Formula	Space group	System	experimental value	Method	Remark	Result
CaGa3Rh	No. 107	Al substituting for Ga (8-fold site), 1 out of 15	-	HSE06	-	ΔE_sub -0.2 eV
CdZn5Te6	P3m1	neutral Zn vacancy (site 5 of 5), 36-atom cell	-	HSE06	-	computed energy gap between occupied and unoccupied states 0.000 eV
AgW5	No. 65	(100) facet, 9.1 Å thin film	-	PBEsol	-	work function Φ 5.0 eV
β-MgMoO4	No. 12	Te substituting for Mo (site 1 of 2), 1 out of 4	-	PBEsol	-	energy at which optical absorption first reaches 10 per micrometre 3.933 eV; optical reflectance for 589 nm light 13.76 %; refractive index at a wavelength of 589 nm 2.179; Im(ñ) at 589 nm 0.000; refractive index at a wavelength of 193 nm 2.189; Im(ñ) at 193 nm 0.809
Ca2InIr2	No. 127	-	-	LDA	doubtful: it includes the strain energy of another functional's geometry	ΔEf -0.4 eV atom⁻¹
Ni2PtTi2	No. 127	-	-	PET-OMat-S (machine-learned potential)	-	modulus of rigidity (Hill average) 73.24 GPa; Hill Young's modulus EH 193.7 GPa; elastic stiffness c11 291.3 GPa; elastic stiffness c12 146.0 GPa; elastic stiffness c13 137.4 GPa; elastic stiffness c33 227.7 GPa
Au2Ge4Y3	No. 12	-	-	LDA	doubtful: it includes the strain energy of another functional's geometry	ΔEf -0.8 eV atom⁻¹
C2CaN2S2	No. 15	-	-	PBEsol	-	modulus of rigidity (Hill average) 18.27 GPa; Hill Young's modulus EH 46.01 GPa; Poisson's ratio from the Hill-averaged bulk and shear moduli 0.259; longitudinal sound speed in the polycrystalline material 5.032 km s⁻¹; transverse acoustic velocity vT in polycrystalline form 2.870 km s⁻¹; θD from elastic constants 371.5 K
Hf3N6NbTa2	No. 156	neutral Hf vacancy defect (site 2 of 3), 48-atom supercell	-	PBEsol	-	electronic DOS in a window of about ±0.4 eV centered on the Fermi energy 0.295 states/eV per atom
AuCaGaIn	No. 12	(100) facet, 5.2 Å thin film	-	HISS	-	work function Φ 3.3 eV
Au2Sn2Sr	No. 11	(010) facet, 9.2 Å thin film	-	MS-PBEl	doubtful: it includes the strain energy of another functional's geometry	surface energy 0.6 J m⁻²
RuCuAl2	Fm-3m	-	-	PBEsol	without LO-TO splitting	highest optical phonon frequency at Γ 325 cm⁻¹
S3SnTeV	No. 156	neutral S-on-Te antisite, 24-atom supercell	-	r2SCAN	-	electronic DOS in a window of about ±0.4 eV centered on the Fermi energy 0.317 states/eV per atom; degree of spin polarisation around EF 71.88 %; cell spin magnetic moment 4.669 μ_B; highest spin moment of any atom 1.421 μ_B
AlFeMn	No. 107	-	-	PBEsol	-	mean atomic volume 11 Å^3/atom
NbS4Te4W3	No. 6	Se substituting for S (site 2 of 4), 1 out of 8	-	r2SCAN	-	electronic DOS in a window of about ±0.4 eV centered on the Fermi energy 0.352 states/eV per atom
F6MgMo	No. 163	vanadium substituting for Mo, 1 out of 6	-	HSE06	-	computed energy gap between occupied and unoccupied states 1.738 eV; cell spin magnetic moment 11 μ_B; highest spin moment of any atom 1.295 μ_B
Ni5Al3	Cmmm	Mn substituting for Ni (next to 4 Al and 8 Ni), 1 in 20	-	r2SCAN	-	cell length a 6.471 Å; lattice constant b 7.519 Å; unit-cell edge length c 3.773 Å; average of the 12 shortest interatomic distances from the doping site 2.564 Å; ΔV/V (per-atom volumes) 1.191 %
SrMgAl2Si2	P-3m1	-	-	PET-MAD-S 1.6 (machine-learned potential)	-	modulus of rigidity (Hill average) 26.97 GPa; Hill Young's modulus EH 68.93 GPa; maximum zone-centre phonon frequency ω_max of the modelled cell 309.0 cm⁻¹; energy relative to the composition-weighted average of SrMgSi4 and SrMgAl4 in their P6/mmm forms -99.72 meV per atom; Poisson's ratio from the Hill-averaged bulk and shear moduli 0.278; longitudinal sound speed in the polycrystalline material 5.426 km s⁻¹
LaAg8Te6	R-3	-	-	PBEsol	-	bulk modulus B 33 GPa
Mo2STe3	No. 187	neutral Mo vacancy defect (site 2 of 3), 36-atom supercell	-	LDA	doubtful	cell spin magnetic moment 0.239 μ_B; highest spin moment of any atom 0.037 μ_B
MnRuNiAl	F-43m	(110) surface, 4.1 Å film	-	SOGGA	-	electronic DOS in a window of about ±0.2 eV centered on the Fermi energy 1.014 states/eV per atom; degree of spin polarisation around EF 47.05 %; highest spin moment of any atom 3.412 μ_B
M-O4TaY	-	-	optical gap 5.0 eV (single crystal, absorption edge from Tauc plots of polarized transmittance)	DD-PBE0	-	computed largest gap near EF 6.349 eV; computed energy gap between occupied and unoccupied states 6.349 eV
Pd7Pt2	No. 162	-	-	EAM (force field)	without LO-TO splitting	highest optical phonon frequency at Γ 192 cm⁻¹
IrMo3Ta4	No. 47	-	-	PBEsol	-	bulk modulus B 261 GPa